Calculated properties

## Cu4TeSeS6 (P1)
DFT-HSE06 results
theoretical energy band gap: 1.52 eV

## ordered PtIn0.75Al0.25 (I4/mmm)
DFT-HSE06 results
theoretical energy band gap: 0.00 eV

## Ba2InBi5 (I4mm), -2.4% uniaxial strain along [110]
DFT-HSE06 results
theoretical energy band gap: 0.00 eV

## B4P3As (I-42m), -3% uniaxial strain parallel to [001]
DD-RSH-CAM results
theoretical energy band gap: 1.32 eV

## Mg2HgC3N6 (C2/m)
DFT-PBEsol results
theoretical energy band gap: 1.47 eV

## Mo4Cu3O12 (Im-3)
DFT-PBEsol results
theoretical energy band gap: 0.00 eV

## Nb2MoCo (P4/mmm)
DFT (LDA) results
theoretical energy band gap: 0.00 eV

## CuAgSbO3 (Pc)
r2SCAN50+SOC results
theoretical energy band gap: 5.70 eV

## AlB2-type NbB2 (P6/mmm), +6.75% shear strain between [1-100] and [11-20]
PBEsol+DMFT results
theoretical energy band gap: 0.00 eV
experimental value: unstrained NbB2 (P6/mmm): band gap = 0 eV (a metal, no gap)

## Pr2Fe2O3Se2 (I4/mmm)
DFT-HSE06 results
remark: doubtful
theoretical energy band gap: 1.05 eV

## Hg2GeTe4 (I-42m)
evGW0@r2SCAN results
theoretical energy band gap: 1.32 eV
experimental value: Hg2GeTe4 (I-4): band gap = 0.4 eV (polycrystal, Goldsmid-Sharp estimate from the measured Seebeck maximum)

## Mg2PbCl6 (P-31m)
RS-DDH results
theoretical energy band gap: 6.20 eV

## SrMg3PbN4 (Cm)
TPSS results
theoretical energy band gap: 0.43 eV

## Zr2Hf2S7Se (Cm), pressure: 2 GPa
CAM-B3LYP results
theoretical energy band gap: 3.60 eV

## Sr2SnBr8 (C2/m)
DFT-HSE06 results
theoretical energy band gap: 2.02 eV

## Sr2Mn4PbSi3 (Amm2)
HSEsol results
theoretical energy band gap: 0.00 eV

## CdGeTeO6 (P-31m)
HSE06+D3(BJ) results
theoretical energy band gap: 0.00 eV

## PbMg2ZnTe4 (Pmm2)
DFT-HSE06 results
theoretical energy band gap: 1.57 eV

## NaAgCdSeS (P3m1), +3% strain along [1-100], no Poisson relaxation
M06 results
theoretical energy band gap: 1.42 eV

## Cu2SnGeO6 (Pmm2), (001) biaxial strain, ε = -1.5%
PBEsol+DMFT results
remark: doubtful: the run may have ended in a false, metastable or unconverged electronic or spin state
theoretical energy band gap: 2.02 eV

## HgZn3S2Se2 (R3m), +2% biaxial strain in the (0001) plane, other dimensions held
DFT-r2SCAN results
theoretical energy band gap: 0.57 eV

## Bi2O3 (P-421c), (001) biaxial strain, ε = +1%
HSEsol results
theoretical energy band gap: 2.58 eV
experimental value: unstrained Bi2O3 (β, tetragonal, P-421c): band gap = 2.58 eV

## N-Nb2O5 (C2/m), (100) biaxial strain, ε = +1.5%
HISS results
theoretical energy band gap: 3.62 eV
experimental value: unstrained Nb2O5 (phase not stated): band gap = 3.49 eV (approximate)

## SnGeTe3 (P-31m), -1% biaxial strain in the (0001) plane
optB88-vdW results
theoretical energy band gap: 0.00 eV

## pyrochlore La2Sn2O7
vdW-DF3-opt1 results
theoretical energy band gap: 2.86 eV
experimental value: band gap = 4.5 eV (pyrochlore)

## CdSnAsSb (Cc), -2% uniaxial strain parallel to [001]
optPBE-vdW results
theoretical energy band gap: 0.00 eV

## Fe-langasite Sr3Fe3Si2NbO14, parallel magnetic moments
DFT-HSE06 results
theoretical energy band gap: 3.68 eV

## Fe4CoPdAu2 (I4/mmm)
PBEsol+DMFT results
theoretical energy band gap: 0.00 eV

## SrSbAsO6 (P-31m)
DFT-HSE06 results
theoretical energy band gap: 4.68 eV

## BaYAgSe3 (Cmcm), +2% biaxial strain in the (001) plane
DFT-HSE06 results
theoretical energy band gap: 2.20 eV

## Cs2AgAuSe2 (P-6m2)
DFT-PBEsol results
theoretical energy band gap: 0.00 eV

## Zr4NiGa (P4/mcc), pressure: 3 GPa
rev-vdW-DF2 results
theoretical energy band gap: 0.00 eV